compound, space group, system, functional, remark, result, lab value
Al5 Co2, #194, "Hg substituting for Al (Hg_Al) (next to 6 Al and 6 Co), 1/20 substitution", r²SCAN, -, average DOS within approximately ±0.4 eV of the Fermi level 0.333 states/eV per atom, -
Ge1 Nb1, -, "(001) film, thickness ≈ 10 Å, Ti substituted for the outermost Nb", GGA-PBEsol, -, average DOS within approximately ±0.2 eV of the Fermi level 0.645 states/eV per atom, -
B1 Cr1 W1 (100) surface, #62, 8.8 Å thick film, rMGGAC, -, average DOS within approximately ±0.2 eV of the Fermi level 0.639 states/eV per atom, -
Al3 As5 B1 Ga1 (11-20) surface, #160, 7.8 Å thick film, r2SCAN+D4, -, surface energy γ 0.79 J/m², -
C2 Hf1 Ta1, #166, "Ti substituting for Hf (Ti_Hf), 1/7 substitution", r²SCAN, -, average DOS within approximately ±0.4 eV of the Fermi level 0.263 states/eV per atom, -
Ga3Al2Sb5, C2, "(100) surface, 4.8 Å film", GGA-PBEsol, doubtful: the gap is so narrow that the bands may be crossed or inverted, calculated energy gap 0.08 eV, "Al0.4Ga0.6Sb (alloy, F-43m): band gap = 1.16 eV (300 K, cast ingot, p-type 8.6e17 to 2.8e18 cm-3, optical)"
Au6 Si1 Sr1 (10-10) surface, #166, 7.7 Å thick film, r2SCAN+rVV10, -, average DOS within approximately ±0.2 eV of the Fermi level 0.280 states/eV per atom, -
S1 Se1 W1, #6, "sheet, 2-layer", HSE06+D3(BJ), -, calculated smallest direct gap 2.052 eV; harmonic average of the effective mass of holes over crystal directions 1.008 m₀, "S1 Se1 W1 (alloy, P63/mmc): optical gap = 1.77 eV (1 layer, micro-photoluminescence peak)"
At2 Cl2 Cs2 Sn1 (100) surface, #139, 13.9 Å thick film, TM, -, E_vac − E_CBM 2.81 eV, -
Au6 Cu5 Ni1 (001) surface, #71, 6.0 Å thick film, HSE, -, average DOS within approximately ±0.2 eV of the Fermi level 0.346 states/eV per atom, -
Bi2 Co1 Hf4, #15, "Ir substituting for Co (Ir_Co), 1/4 substitution", GGA-PBEsol, -, ΔE_sub -0.91 eV, -
W2CrSe4Te2, P3m1, "As substituting for Se (site 1 of 4), 1 in 16", r2SCAN+rVV10, -, cell length a 3.383 Å; unit cell dimension c 20.74 Å; ⟨d⟩ from the doped site to its 3 NNs 2.532 Å, -
Ca2 Ni1 Rh3, #166, "neutral interstitial H (H_i), cell size N_atoms = 24", HSE, -, average DOS within approximately ±0.4 eV of the Fermi level 0.504 states/eV per atom, -
Pd2 Si1 Y1 (100) surface, #62, 10.9 Å thick film, r2SCAN+SOC, doubtful: it includes the strain energy of another functional's geometry, surface energy γ 1.74 J/m², -
Pd6 Sc1 Sn2, #189, -, SCAN+rVV10, doubtful: it includes the strain energy of another functional's geometry, formation enthalpy -0.62 eV atom⁻¹, -
Ba2 Lu2 O5, #46, "Se substituting for O (Se_O) (site 1 of 3), 1/20 substitution", HSE, -, cell length a 16.94 Å; b-axis length 6.313 Å; unit cell dimension c 6.202 Å; ⟨d⟩ from the doped site to its 2 NNs 2.603 Å; atomic volume change ΔΩ/Ω0 3.150 %, -
Ni1 Pd3 Sc3 Ti1, #15, -, GGA-PBEsol, -, formation enthalpy -0.68 eV atom⁻¹, -
Ca1 O1, -, "Sn substituting for Ca (Sn_Ca), 1/16 substitution", HSE, doubtful: it includes the strain energy of another functional's geometry, ΔE_sub 4.91 eV, -
Cr1 Mo2 N4 Ru1 (11-20) surface, #156, 4.2 Å thick film, r²SCAN, -, vacuum work function 4.23 eV, -
Hf1 Mg1 N2, #141, -, r2SCANh, -, calculated largest spacing between adjacent energy levels near the Fermi level 1.857 eV; calculated energy gap between occupied and unoccupied states 1.857 eV, -
Ga1 Mg2 Sn1 Sr2, #26, -, PET-OMat-S (machine-learned potential), -, V/N 29.0 A^3/atom, -
Ag3 Au8 In2, #65, -, HISS, -, average DOS within approximately ±0.4 eV of the Fermi level 0.265 states/eV per atom, -
Al4 Rh3 Ru1, #47, "neutral Rh vacancy (V_Rh) (site 2 of 2), cell size N_atoms = 32", HSE, -, average DOS within approximately ±0.4 eV of the Fermi level 0.146 states/eV per atom, -
Cs1 O8 P2 Ta1, #12, -, r²SCAN, -, formation enthalpy -2.73 eV atom⁻¹, -
Mg3 Pt7 (100) surface, #12, 6.9 Å thick film, TASK, -, average DOS within approximately ±0.2 eV of the Fermi level 0.623 states/eV per atom, -
Al1 V2, #139, "neutral vanadium vacancy (Vac_V), cell size N_atoms = 27", r²SCAN, -, average outward displacement of the defect's nearest neighbors -0.013 Å; maximum change in position of a host atom 0.188 Å, -
Cd3 Zr1, #221, -, r²SCAN, -, cell length a 4.387 Å; crystallographic density Dx 8.428 g/cc; average nearest-neighbour interatomic distance 3.102 Å; min. internuclear distance 3.102 Å, -
C2 In1 Nb4 Se1, #187, -, PET-OMAD-S (machine-learned potential), -, c44 100.1 GPa; Poisson's ratio (Voigt–Reuss–Hill average) 0.269; longitudinal acoustic velocity (polycrystalline average) 5.796 km s⁻¹; transverse acoustic velocity vT in polycrystalline form 3.259 km s⁻¹; Debye temperature ΘD from the average sound velocity 438.3 K, -
inverse spinel NiFe2O4, #74, -, r²SCAN, -, cell length a 5.930 Å; b-axis length 5.958 Å; unit cell dimension c 8.350 Å, -
Ga4 In1 P1 Sb4 (11-20) surface, #160, 8.6 Å thick film, BLYP, doubtful: it includes the strain energy of another functional's geometry, surface energy γ 0.22 J/m², -
Sn4 Ta1 Ti1, #140, "vanadium substituting for Ta, 1/4 substitution", HSE, -, average DOS within approximately ±0.4 eV of the Fermi level 0.417 states/eV per atom, -
Al2 Au1 Sc3 (110) surface, #123, 7.2 Å thick film, HSE, -, vacuum work function 3.98 eV, -